Simulation summary

DD-r²SCANH predicts that tetragonal ScSF (space group P4₂/mmc) has a theoretical bandgap energy of 3.1 eV.

In experiments on PbO (P4/nmm), the band gap is 1.94 eV (300 K, optical absorption). HSE06+D3 gives PbO (space group P4/ncc) a theoretical bandgap energy of 2.7 eV.

DD-r²SCANH gives monoclinic Li₂MgAl₂S₅ (space group P2₁) a theoretical bandgap energy of 6.1 eV.

DFT-HSE06 gives triclinic Cs₂Ta(O₂)F₅ (space group P1) a theoretical bandgap energy of 5.4 eV.

r²SCAN+rVV10 gives rhombohedral Zr₆HgAl₆C₉Sb₂ (space group R3̄m) a theoretical bandgap energy of 0.0 eV.

DFT-HSE06 predicts that triclinic Al₇IrW₁₂O₄₈ (space group P1) has a theoretical bandgap energy of 3.9 eV.

r²SCAN+rVV10 gives Ca5LaNi9 (space group P31m) a theoretical bandgap energy of 0.0 eV.

DFT-HSE06 gives rhombohedral AgCN (space group R3m) a theoretical bandgap energy of 4.2 eV.

DFT-r2SCAN gives Ba8O(O2)7 (space group C2/m) a theoretical bandgap energy of 2.8 eV.

DFT-HSE06 gives RbTa2O5F (space group I-4m2) a theoretical bandgap energy of 5.2 eV.

DFT-r2SCAN predicts that tetragonal MgAl₂GeAs₄ (space group I4̄2m) has a theoretical bandgap energy of 1.5 eV.

DFT-r2SCAN gives monoclinic Zr₃NbP₈ (space group Pm) a theoretical bandgap energy of 0.0 eV.

r²SCAN+rVV10 gives trigonal Na₂Li₈Cu₁₉ (space group P3̄m1) a theoretical bandgap energy of 0.0 eV.

When NaSnP (P63mc) is measured, the band gap is 0.95 eV (powder, diffuse reflectance). DFT-HSE06 gives NaSnP (space group R3m) a theoretical bandgap energy of 1.2 eV.

r²SCANh predicts that triclinic Ba₃₂Ti₇SiN₃₂ (space group P1) has a theoretical bandgap energy of 1.9 eV.

In the lab, YB2C2 (P4/mbm) shows a band gap of 0 eV (a metal, no gap). DFT-HSE06 predicts that tetragonal YB₂C₂ (space group P4/mbm) has a theoretical bandgap energy of 0.0 eV.

DFT-r2SCAN gives monoclinic Na₂FeS₃ (space group P2₁) a theoretical bandgap energy of 0.3 eV.

DFT-HSE06 gives tetragonal NdPaO₄ (space group P4/mmm) (remark: 4f levels left out) a theoretical bandgap energy of 3.8 eV.

DFT-HSE06 gives orthorhombic K₂CuZnAlTe₄ (space group I222) a theoretical bandgap energy of 2.6 eV.

DFT-HSE06 predicts that Ba2GdO3F (space group P4/nmm) has a theoretical bandgap energy of 4.6 eV.

r²SCAN+rVV10 predicts that orthorhombic KBa₂Ge₃SbSe (space group Fmm2) has a theoretical bandgap energy of 0.8 eV.

DFT-HSE06 predicts that tetragonal RaHfS₃ (space group I4/mcm) has a theoretical bandgap energy of 1.8 eV.

DFT-r2SCAN predicts that orthorhombic BaCu₄Se₂S (space group Cmcm) has a theoretical bandgap energy of 0.2 eV.

DFT-HSE06 predicts that monoclinic Ti₃SnO₈ (space group P2) has a theoretical bandgap energy of 4.0 eV.